compound  space group  case  functional  remark  result  expt.
Pt₃PdSi₄  Pmc2₁  -1% [100] uniaxial strain  DFT (PBEsol)  -  lattice parameter along the a axis 3.537 Å; unit cell dimension b 11.96 Å; unit cell dimension c 5.590 Å; ρ 11.30 g/cm³; avg. NN distance rNN 2.426 Å; min. Pd–1NN distance 2.435 Å  -
Cu₂O  Pn3̄m  under 4 GPa pressure  SevenNet-l3i5 (machine-learned potential)  -  V/N 13 Å³/atom  Cu2O (Pn-3m) at ambient pressure: volume 12.97 Å³/atom (diffraction)
In₃Sb₂As  C222  -  SevenNet-l3i5 (machine-learned potential)  -  V/N 34 Å³/atom  -
Nb₂CrSe₄  C2/m  -  DFT (PBE)  doubtful  DOS within ~0.2 eV of EF 0.854 states/eV per atom  -
NiZnInAs  P3m1  -  DFT (PBE)  -  lowest optical-branch frequency at the BZ center (negative for an imaginary mode) 101.8 cm^-1  -
MgCdTe2  P-4m2  -  DFT (PBEsol)  -  calculated lowest direct bandgap 1.448 eV  -
GaBP2  R3m  -1% uniaxial strain along [0001]  DFT (PBEsol)  -  V/N 16 Å³/atom  -
CuAlTe₂  P3m1  -2% (0001) biaxial strain  DFT (PBE)  -  lowest optical-branch frequency at the BZ center (negative for an imaginary mode) 34.85 cm^-1  -
RbMgNdHg  F4̄3m  -  DFT (PBE)  not the ground state; doubtful: the cells may be in different spin or electronic states, so their differences needn't come from the stated change  net magnetization 1.0 μ_B/atom  -
Ho4DyMn2Sb  I4/mcm  -  DFT (PBE)  -  heat of formation -0.2 eV/atom  -
Mn₂PCl  P3m1  -  DFT (PBEsol)  not the ground state  calculated electronic band gap 0.0 eV  -
zinc-blende ZnS  F-43m  +1% biaxial strain in the (111) plane  DFT (PBE)  -  lattice parameter along the a axis 5.471 Å; ρ 3.954 g/cm³; avg. NN distance rNN 2.360 Å; min. S–1NN distance 2.360 Å; distance from sulfur to the furthest atom in its first coordination sphere 2.372 Å; strain along the (111) plane normal -0.587 %  unstrained ZnS (cubic, F-43m): a = 5.409 Å; unstrained ZnS (sphalerite, F-43m): density 4.1 g/cm³
MgAgZnSn  F4̄3m  -  revPBE+D3(BJ)  -  heat of formation 0.0 eV/atom  -
Ga3AlN4  Cm  on the lattice of In3AlN4  r2SCAN meta-GGA  -  direction-averaged hole mass mh (harmonic mean) 0.297 m0  -
TaSnSi  P3212  -  DFT (PBEsol)  -  heat of formation -0.2 eV/atom  -
AlTaO4  I41/a  -  HSE06@PBE  -  calculated electronic band gap 5.5 eV  -